First-principles data

Q: What does r2SCAN give for Ca2SiS4 in Ama2?
A: The bulk modulus divided by modulus of rigidity is 1.98, the longitudinal sound velocity is 5.33 km s⁻¹, the shear wave velocity is 2.93 km s⁻¹, the average sound velocity is 3.27 km s⁻¹, the Debye temperature is 344 K and the κ_min is 0.78 W m⁻¹ K⁻¹.

Q: What does r2SCAN+U+rVV10 give for C4H20MnN2O10S2 in P-1?
A: The bulk modulus divided by modulus of rigidity is 2.42, the longitudinal sound velocity is 4.87 km s⁻¹, the shear wave velocity is 2.51 km s⁻¹, the average sound velocity is 2.81 km s⁻¹, the Debye temperature is 413 K and the κ_min is 1.3 W m⁻¹ K⁻¹.

Q: What does r2SCAN give for BaSiTeO6 in P-31c?
A: The bulk modulus divided by modulus of rigidity is 2.07, the longitudinal sound velocity is 6.11 km s⁻¹, the shear wave velocity is 3.31 km s⁻¹, the average sound velocity is 3.69 km s⁻¹, the Debye temperature is 457 K and the κ_min is 1.2 W m⁻¹ K⁻¹.

Task: estimate the r2SCAN result for Fe8Ba6S15 in I4/m.
Answer: bulk modulus divided by modulus of rigidity 1.98, longitudinal sound velocity 4.25 km s⁻¹, shear wave velocity 2.33 km s⁻¹, average sound velocity 2.60 km s⁻¹, Debye temperature 271 K and κ_min 0.61 W m⁻¹ K⁻¹

Task: estimate the r2SCAN result for Cs2SeO3 in P-3m1.
Answer: bulk modulus divided by modulus of rigidity 3.02, longitudinal sound velocity 2.73 km s⁻¹, shear wave velocity 1.31 km s⁻¹, average sound velocity 1.47 km s⁻¹, Debye temperature 150 K and κ_min 0.35 W m⁻¹ K⁻¹

Q: What does r2SCAN give for Au5Al3 in P4/mmm (remark: metallic, and in good metals electrons carry most of the heat)?
A: The bulk modulus divided by modulus of rigidity is 5.04, the longitudinal sound velocity is 3.65 km s⁻¹, the shear wave velocity is 1.45 km s⁻¹, the average sound velocity is 1.64 km s⁻¹, the Debye temperature is 192 K and the κ_min is 0.56 W m⁻¹ K⁻¹.

Task: estimate the r2SCAN result for Zr5Ru6Al in Immm (remark: metallic, and in good metals electrons carry most of the heat).
Answer: bulk modulus divided by modulus of rigidity 2.06, longitudinal sound velocity 5.96 km s⁻¹, shear wave velocity 3.23 km s⁻¹, average sound velocity 3.61 km s⁻¹, Debye temperature 420 K and κ_min 1.1 W m⁻¹ K⁻¹

Task: estimate the r2SCAN+rVV10 result for Al4InAgTe8 in C2.
Answer: bulk modulus divided by modulus of rigidity 1.85, longitudinal sound velocity 3.38 km s⁻¹, shear wave velocity 1.90 km s⁻¹, average sound velocity 2.11 km s⁻¹, Debye temperature 198 K and κ_min 0.40 W m⁻¹ K⁻¹

Q: What does r2SCAN give for Rh6ZrSi4 in P-6m2 (remark: metallic, and in good metals electrons carry most of the heat)?
A: The bulk modulus divided by modulus of rigidity is 2.43, the longitudinal sound velocity is 6.43 km s⁻¹, the shear wave velocity is 3.31 km s⁻¹, the average sound velocity is 3.71 km s⁻¹, the Debye temperature is 458 K and the κ_min is 1.2 W m⁻¹ K⁻¹.

Task: estimate the r2SCAN result for AgCuIrMg3Y3 in P-6 (remark: metallic, and in good metals electrons carry most of the heat).
Answer: bulk modulus divided by modulus of rigidity 2.96, longitudinal sound velocity 4.04 km s⁻¹, shear wave velocity 1.95 km s⁻¹, average sound velocity 2.19 km s⁻¹, Debye temperature 233 K and κ_min 0.56 W m⁻¹ K⁻¹

Q: What does r2SCAN give for BaFe2As2 in I4/mmm?
A: The bulk modulus divided by modulus of rigidity is 1.66, the longitudinal sound velocity is 4.20 km s⁻¹, the shear wave velocity is 2.42 km s⁻¹, the average sound velocity is 2.69 km s⁻¹, the Debye temperature is 288 K and the κ_min is 0.65 W m⁻¹ K⁻¹.
When it is measured, the Debye temperature is 297 K (in the antiferromagnetic phase, from the low-temperature heat capacity, on a single crystal).

Q: What does r2SCAN+U give for CrPrTeO6 in P-31c?
A: The bulk modulus divided by modulus of rigidity is 2.25, the longitudinal sound velocity is 6.45 km s⁻¹, the shear wave velocity is 3.41 km s⁻¹, the average sound velocity is 3.81 km s⁻¹, the Debye temperature is 479 K and the κ_min is 1.3 W m⁻¹ K⁻¹.

Q: What does r2SCAN+rVV10 give for Sn2CaSrS4 in P2/m?
A: The bulk modulus divided by modulus of rigidity is 1.78, the longitudinal sound velocity is 5.05 km s⁻¹, the shear wave velocity is 2.86 km s⁻¹, the average sound velocity is 3.18 km s⁻¹, the Debye temperature is 323 K and the κ_min is 0.70 W m⁻¹ K⁻¹.

Task: estimate the r2SCAN result for Nb4FeSi in P4/mcc (remark: metallic, and in good metals electrons carry most of the heat).
Answer: bulk modulus divided by modulus of rigidity 1.90, longitudinal sound velocity 6.39 km s⁻¹, shear wave velocity 3.56 km s⁻¹, average sound velocity 3.96 km s⁻¹, Debye temperature 466 K and κ_min 1.2 W m⁻¹ K⁻¹

Q: What does r2SCAN+U give for CrTbTeO6 in P-31c?
A: The bulk modulus divided by modulus of rigidity is 2.05, the longitudinal sound velocity is 6.46 km s⁻¹, the shear wave velocity is 3.51 km s⁻¹, the average sound velocity is 3.92 km s⁻¹, the Debye temperature is 505 K and the κ_min is 1.4 W m⁻¹ K⁻¹.

Q: What does r2SCAN give for In5Cu2Ca in Immm (remark: metallic, and in good metals electrons carry most of the heat)?
A: The bulk modulus divided by modulus of rigidity is 2.09, the longitudinal sound velocity is 3.79 km s⁻¹, the shear wave velocity is 2.05 km s⁻¹, the average sound velocity is 2.29 km s⁻¹, the Debye temperature is 242 K and the κ_min is 0.55 W m⁻¹ K⁻¹.

Task: estimate the r2SCAN+rVV10 result for Ba2Mg2As2O in P63/mmc.
Answer: bulk modulus divided by modulus of rigidity 1.62, longitudinal sound velocity 4.59 km s⁻¹, shear wave velocity 2.68 km s⁻¹, average sound velocity 2.97 km s⁻¹, Debye temperature 303 K and κ_min 0.65 W m⁻¹ K⁻¹

Task: estimate the r2SCAN+rVV10 result for La6Te3SeS2 in C2/m (remark: metallic, and in good metals electrons carry most of the heat).
Answer: bulk modulus divided by modulus of rigidity 2.04, longitudinal sound velocity 4.26 km s⁻¹, shear wave velocity 2.32 km s⁻¹, average sound velocity 2.59 km s⁻¹, Debye temperature 248 K and κ_min 0.51 W m⁻¹ K⁻¹

Q: What does r2SCAN give for TaRu in P4/mmm (remark: metallic, and in good metals electrons carry most of the heat)?
A: The bulk modulus divided by modulus of rigidity is 3.38, the longitudinal sound velocity is 5.03 km s⁻¹, the shear wave velocity is 2.32 km s⁻¹, the average sound velocity is 2.61 km s⁻¹, the Debye temperature is 310 K and the κ_min is 0.86 W m⁻¹ K⁻¹.

Task: estimate the r2SCAN result for Ba2SrAs2O8 in R-3m.
Answer: bulk modulus divided by modulus of rigidity 2.16, longitudinal sound velocity 4.95 km s⁻¹, shear wave velocity 2.65 km s⁻¹, average sound velocity 2.96 km s⁻¹, Debye temperature 355 K and κ_min 0.92 W m⁻¹ K⁻¹

Task: estimate the r2SCAN result for wöhlerite (NbZrCa4Na2Si4O17F).
Answer: bulk modulus divided by modulus of rigidity 1.76, longitudinal sound velocity 7.38 km s⁻¹, shear wave velocity 4.20 km s⁻¹, average sound velocity 4.67 km s⁻¹, Debye temperature 594 K and κ_min 1.6 W m⁻¹ K⁻¹

Task: estimate the r2SCAN result for AlAg2Y3 in P4/mmm (remark: metallic, and in good metals electrons carry most of the heat).
Answer: bulk modulus divided by modulus of rigidity 2.08, longitudinal sound velocity 4.40 km s⁻¹, shear wave velocity 2.38 km s⁻¹, average sound velocity 2.66 km s⁻¹, Debye temperature 276 K and κ_min 0.62 W m⁻¹ K⁻¹

Task: estimate the r2SCAN result for Ba2RhAg2 in C2/m (remark: metallic, and in good metals electrons carry most of the heat).
Answer: bulk modulus divided by modulus of rigidity 2.73, longitudinal sound velocity 2.68 km s⁻¹, shear wave velocity 1.33 km s⁻¹, average sound velocity 1.49 km s⁻¹, Debye temperature 144 K and κ_min 0.31 W m⁻¹ K⁻¹

Task: estimate the r2SCAN result for LaSiO3F in P-62c.
Answer: bulk modulus divided by modulus of rigidity 2.41, longitudinal sound velocity 5.98 km s⁻¹, shear wave velocity 3.09 km s⁻¹, average sound velocity 3.46 km s⁻¹, Debye temperature 437 K and κ_min 1.2 W m⁻¹ K⁻¹

Q: What does r2SCAN give for AuCaSrSi3 in Fmmm (remark: metallic, and in good metals electrons carry most of the heat)?
A: The bulk modulus divided by modulus of rigidity is 1.40, the longitudinal sound velocity is 5.32 km s⁻¹, the shear wave velocity is 3.22 km s⁻¹, the average sound velocity is 3.56 km s⁻¹, the Debye temperature is 376 K and the κ_min is 0.82 W m⁻¹ K⁻¹.

Q: What does r2SCAN give for ZnRh4La2Ge3 in P-4m2 (remark: metallic, and in good metals electrons carry most of the heat)?
A: The bulk modulus divided by modulus of rigidity is 3.98, the longitudinal sound velocity is 4.57 km s⁻¹, the shear wave velocity is 1.98 km s⁻¹, the average sound velocity is 2.24 km s⁻¹, the Debye temperature is 252 K and the κ_min is 0.68 W m⁻¹ K⁻¹.

Q: What does r2SCAN+rVV10 give for SnHgSe in P3m1?
A: The bulk modulus divided by modulus of rigidity is 2.39, the longitudinal sound velocity is 2.26 km s⁻¹, the shear wave velocity is 1.17 km s⁻¹, the average sound velocity is 1.31 km s⁻¹, the Debye temperature is 129 K and the κ_min is 0.28 W m⁻¹ K⁻¹.

Task: estimate the r2SCAN result for CaBe2Ge2-type Co2ThP2 (remark: metallic, and in good metals electrons carry most of the heat).
Answer: bulk modulus divided by modulus of rigidity 1.72, longitudinal sound velocity 5.86 km s⁻¹, shear wave velocity 3.35 km s⁻¹, average sound velocity 3.73 km s⁻¹, Debye temperature 453 K and κ_min 1.2 W m⁻¹ K⁻¹

Q: What does r2SCAN give for CuCoZrSi2 in I-4m2 (remark: metallic, and in good metals electrons carry most of the heat)?
A: The bulk modulus divided by modulus of rigidity is 1.68, the longitudinal sound velocity is 6.84 km s⁻¹, the shear wave velocity is 3.94 km s⁻¹, the average sound velocity is 4.38 km s⁻¹, the Debye temperature is 543 K and the κ_min is 1.4 W m⁻¹ K⁻¹.

Task: estimate the r2SCAN result for CoMg2B6 in Pbam (remark: metallic, and in good metals electrons carry most of the heat).
Answer: bulk modulus divided by modulus of rigidity 1.22, longitudinal sound velocity 10.4 km s⁻¹, shear wave velocity 6.52 km s⁻¹, average sound velocity 7.18 km s⁻¹, Debye temperature 1039 K and κ_min 3.1 W m⁻¹ K⁻¹

Q: What does r2SCAN give for Zr5Si3P in P63/mcm (remark: metallic, and in good metals electrons carry most of the heat)?
A: The bulk modulus divided by modulus of rigidity is 1.47, the longitudinal sound velocity is 6.75 km s⁻¹, the shear wave velocity is 4.03 km s⁻¹, the average sound velocity is 4.46 km s⁻¹, the Debye temperature is 504 K and the κ_min is 1.2 W m⁻¹ K⁻¹.

Q: What does r2SCAN give for Mo3VTa4 in Pmmm (remark: metallic, and in good metals electrons carry most of the heat)?
A: The bulk modulus divided by modulus of rigidity is 2.78, the longitudinal sound velocity is 4.85 km s⁻¹, the shear wave velocity is 2.39 km s⁻¹, the average sound velocity is 2.69 km s⁻¹, the Debye temperature is 314 K and the κ_min is 0.83 W m⁻¹ K⁻¹.